Simulation summary

YAgSSe (space group Cmm2) (+1.5% uniaxial strain along [010]) was studied in vdW-DF-cx, where its mean atomic volume equals 22.4 Å3/atom. Rb4I3BrF4 (space group No. 38) was studied in PBEsol, where its mean atomic volume equals 28.8 Å3/atom. Within PET-MAD-S 1.6 (machine-learned potential), MoTa5 (space group No. 123) is found to have a mean atomic volume of 17.7 Å3/atom. LiO (lithium peroxide) (space group No. 136) was studied in r2SCAN, where its mean atomic volume equals 9.6 Å3/atom. When LiO (P63/mmc) is measured, the volume is 8.47 Å³/atom (diffraction). Ag2MgSc3 (space group No. 123) was studied in PBEsol, where its mean atomic volume equals 20.4 Å3/atom. γ′-Co3Ta (+0.8% biaxial strain in the (111) plane) was studied in mBEEF, where its mean atomic volume equals 11.5 Å3/atom. In the lab, unstrained Co3Ta (Pm-3m) shows a volume of 12.36 Å³/atom (diffraction). Pb4SrSe5 (space group No. 71) was studied in r2SCAN+rVV10+SOC, where its mean atomic volume equals 29.2 Å3/atom. Within PBEsol, MoRh6Ga (space group P4/mmm) is found to have a mean atomic volume of 13.7 Å3/atom. RuIrCaGe2 (space group No. 119) was studied in r2SCAN, where its mean atomic volume equals 18.0 Å3/atom. Pb3Te4 (space group R-3m) was studied in rVV10, where its mean atomic volume equals 35.8 Å3/atom. Sc2AuIn (space group P4/mmm) (at 1 GPa) was studied in HSE06, where its mean atomic volume equals 20.8 Å3/atom. SbN (antimony nitride) (space group No. 12) was studied in r2SCAN+D3(BJ), where its mean atomic volume equals 30.7 Å3/atom.